DFT results

Calculations on OsSb2 (Pnnm) with revPBE+D3 yield a volume of 21.0 A^3/atom. As measured, it has a volume of 20.95 Å³/atom (diffraction).
Calculations on orthopyroxene-type MnGeO3 with DFT (LDA) yield a longitudinal elastic wave velocity of 5.75 km/s, a transverse sound velocity of 2.81 km/s and a Debye temperature T_D of 414 K. When MnGeO3 (Pbca) is measured, the Debye temperature is 230 K (orthopyroxene (enstatite type), calorimetric, from heat capacity between 15.6 and 29 K). When MnGeO3 (ilmenite structure, R-3) is measured, the longitudinal speed of sound is 6.96 km/s (polycrystal) and the transverse speed of sound is 3.61 km/s (polycrystal).
Calculations on Ruddlesden-Popper Sr2TiO4 (I4/mmm, tetragonal) with DFT (LDA) yield a ΔH_f of -3.44 eV atom⁻¹. In experiments on it, the formation enthalpy is -2288 kJ/mol (298 K, Kubaschewski's thermochemical tables).
With revPBE+D3, we obtain for K3SbS4 (Cmc21) a ΔH_f of -0.98 eV atom⁻¹.
With RPBE, we obtain for double perovskite Ba2NiWO6 a longitudinal elastic wave velocity of 5.06 km/s, a transverse sound velocity of 2.78 km/s and a Debye temperature T_D of 381 K.
Calculations on monoclinic Ba2CuTeO6 (C2/m, monoclinic) with DFT-PBE (remark: it relaxed far from the starting structure; in its own antiferromagnetic order) yield a magnetic moment per atom of 0.00 μ_B/atom.
Calculations on UO (Fm-3m) with PBE+D3 yield a computed electronic band gap of 0.00 eV.
With DFT-HSE06, we obtain for γ-CuI a G (polycrystalline average) of 14.4 GPa, a Young's modulus (isotropic average) of 38.2 GPa, an isotropic Poisson ratio ν of 0.326, an elastic tensor component C11 of 47.9 GPa, an elastic tensor component C12 of 31.0 GPa and an elastic tensor component C13 of 31.0 GPa. In the lab, it shows a C11 of 45.1 GPa (sphalerite) and a C12 of 30.7 GPa (sphalerite).
With DFT-HSE06, we obtain for CsCl-type RuAl an elastic tensor component C33 of 359 GPa, an elastic tensor component C44 of 128 GPa and an elastic tensor component C66 of 128 GPa.
With B3LYP, we obtain for orthorhombic HgCl2 (Pnma, orthorhombic) (cell and ions relaxed in r2SCAN+rVV10) (remark: it relaxed far from the starting structure) a computed electronic band gap of 4.38 eV. In experiments on HgCl2 (Pnma), the band gap is 4.4 eV.
Calculations on MAX-phase V2GeC with BEEF-vdW yield a G (polycrystalline average) of 101 GPa, a Young's modulus (isotropic average) of 256 GPa, an isotropic Poisson ratio ν of 0.261, an elastic tensor component C11 of 286 GPa, an elastic tensor component C12 of 116 GPa and an elastic tensor component C13 of 130 GPa.
Calculations on Cr3B4 (Immm) with r²SCAN+rVV10 yield a Cr spin moment of 1.52 μB.
With B3LYP, we obtain for anatase (TiO2) a volume of 11.6 A^3/atom. Experimentally, it has a volume of 11.35 Å³/atom (298 K, diffraction).
With r²SCAN+D3, we obtain for orthorhombic ErFeO3 (Pnma, orthorhombic) (remark: 4f moments left out) a Fe spin moment of 3.79 μB. Experiment gives it an ordered moment of 4.6 μB (for Fe, 43 K).
With RPBE, we obtain for AuCl3 (P21/c) (remark: it relaxed far from the starting structure) a ΔH_f of -0.33 eV atom⁻¹. Experimentally, it has a formation enthalpy of -117 kJ/mol, or -0.303 eV/atom (298 K).
Calculations on Ni2SiO4 (Fd-3m) with r²SCAN+rVV10 yield a G (polycrystalline average) of 108 GPa, a Young's modulus (isotropic average) of 280 GPa, an isotropic Poisson ratio ν of 0.299, an elastic tensor component C11 of 384 GPa, an elastic tensor component C12 of 156 GPa and an elastic tensor component C13 of 156 GPa. Measurements on Ni2SiO4 (Fd-3m) find a shear modulus of 106 GPa (spinel, single crystal, 298 K), a C11 of 366 GPa (single crystal, 293 K, Brillouin spectroscopy) and a C12 of 155 GPa (single crystal, 293 K, Brillouin spectroscopy). Measurements on Ni2SiO4 (olivine, Pnma) find a Poisson's ratio of 0.29 (single crystal, 298 K, Hill average of single-crystal constants, Brillouin scattering).